DFT results

tetragonal strontium molybdate(VI), +0.75% biaxial strain in the (001) plane by PBEsol (remark: without LO-TO splitting) -> ω_max(Γ) 884 1/cm [experiment: unstrained SrMoO4 (I41/a): highest zone-centre phonon 887 cm⁻¹ (powder, Raman)]
RbFeF₆ in R-3m by MACE-MPA-0 (machine-learned potential) (remark: doubtful: it relaxed to a cell whose proportions differ from the given one's by over 8%; without LO-TO splitting) -> ω_max(Γ) 512 1/cm
Pd2MgCu3 in P4/mmm by PET-OMAD-S (machine-learned potential) (remark: without LO-TO splitting) -> ω_max(Γ) 291 1/cm
NiAg2In in I4/mmm, on the lattice of AuAg2In by MACE-MPA-0 (machine-learned potential) (remark: without LO-TO splitting) -> ω_max(Γ) 120 1/cm
MgIn₂SnAs₄ in I-42m, at 0.5 GPa by PBEsol (remark: without LO-TO splitting) -> ω_max(Γ) 292 1/cm
SnGe₃Si₆ in R3m, +2.4% biaxial strain in the (0001) plane, other dimensions held by PBEsol (remark: without LO-TO splitting) -> ω_max(Γ) 455 1/cm
MnCo in Pm-3m by r2SCAN (remark: without LO-TO splitting) -> ω_max(Γ) 279 1/cm
Ba₂CaScSb₂ in P-4m2 by optB88-vdW (remark: without LO-TO splitting) -> ω_max(Γ) 198 1/cm
FrYSe₂ in R-3m, -0.8% uniaxial strain along [11-20] by r2SCAN (remark: without LO-TO splitting) -> ω_max(Γ) 204 1/cm
MgCd₅ZnTe₇ in R3m by r2SCAN (remark: without LO-TO splitting) -> ω_max(Γ) 270 1/cm
MgScTiCSn in Pmmm, +2.25% uniaxial strain along [010] by PBEsol (remark: without LO-TO splitting) -> ω_max(Γ) 573 1/cm
2H-WSe2 in P63/mmc, +3.6% shear strain between [11-20] and [1-100] by HSE06+D3 (remark: without LO-TO splitting) -> ω_max(Γ) 323 1/cm [experiment: unstrained WSe2 (P63/mmc): highest zone-centre phonon 310 cm⁻¹ (resonant Raman scattering)]
LiGeP in P3m1 by LDA (remark: without LO-TO splitting) -> ω_max(Γ) 368 1/cm
ScInSSe in R3m by r2SCAN (remark: without LO-TO splitting) -> ω_max(Γ) 298 1/cm
GeSi₇ in P-4m2, +3% biaxial strain in the (001) plane by r2SCAN (remark: without LO-TO splitting) -> ω_max(Γ) 489 1/cm
sulphuric acid (H₂SO₄) in C2/c, at 1.5 GPa by LDA (remark: without LO-TO splitting) -> ω_max(Γ) 2384 1/cm